DFT results

[PBEsol] aluminium fluoride (AlF3) (space group Pm-3m), +1.5% uniaxial strain parallel to [001]: calculated Eg (direct) = 8.222 eV; vs observed: unstrained AlF3 (R-3c): band gap = 11.0 eV (approximate value)
[PBE] lithium niobate (LiNbO3) (space group P4mm) (remark: without LO-TO splitting): highest phonon wavenumber at q = 0 (without LO–TO splitting) = 770 cm-1; vs observed: LiNbO3 (R-3): highest zone-centre phonon = 738 cm⁻¹ (powder, Raman scattering)